Mn3Li2F8 [R-3m, no. 166]
functional: r2SCAN+U
G: 22 GPa
Young's modulus: 59 GPa

FeV12Si3 [Pmmm, no. 47]
functional: DFT (r2SCAN)
D_calc: 6.15 g/cc
signed distance to the hull of all other phases (positive above): 3 meV per atom
E_coh: 5.07 eV/atom
DOS(E_F): 0.91 per eV per atom

hexagonal tantalum disilicide, (10-11) surface
functional: DFT (r2SCAN)
vacuum work function: 4.66 eV
observed: TaSi2 (P6222): work function 4.71 eV (298 K)

Zn2GdBaGe2 [P63/mmc, no. 194]
functional: DFT (r2SCAN)
V/N: 24.0 Å³ per atom

Mg2CaP2 [P-3m1, no. 164]
functional: diffusion Monte Carlo on cohesion (with LDA's fixed nodes, against r2SCAN)
cohesive energy correction ΔE_coh from diffusion quantum Monte Carlo: -0.16 eV/atom

InSiS3 [P-31m, no. 162], start: r²SCAN
functional: GW (G0W0 from r2SCAN)
theoretical E_gap: 2.58 eV

TaMgN2 [I41/amd, no. 141]
functional: DFT (r2SCAN)
V/N: 10.2 Å³ per atom

ordered Sb2Se2.625S0.375 [P-1, no. 2]
functional: r2SCAN+rVV10
V/N: 27.6 Å³ per atom

Tl2B2Se7 [C2/c, no. 15]
functional: HSE06+D3
V/N: 25.5 Å³ per atom
observed: volume 25.43 Å³/atom (diffraction)

Al3FeSc4 [P4/mmm, no. 123], double counting: fixed, bands: r2scan, kelvin: 600
functional: r2SCAN+DMFT at 600 K with a fixed double counting, paramagnetic
DMFT gap in the paramagnetic phase: 0.0 eV
DMFT quasiparticle mass enhancement m*/m_b: 1.20
Sommerfeld parameter γ per f.u. in dynamical mean-field theory (DMFT): 9.4 mJ/(mol K²)
largest persistent on-site moment along one axis in the paramagnetic DMFT solution: 0.35 μB
maximum root-mean-square z component of the instantaneous local moment in DMFT: 1.70 μB

BaCu4VO17P4 [P4212, no. 90]
functional: r2SCAN+U+rVV10
E_f: -2.18 eV/atom

PbLiCl3 [R3c, no. 161], (01-12) surface
functional: r2SCAN+rVV10
E_surf: 0.30 J/m²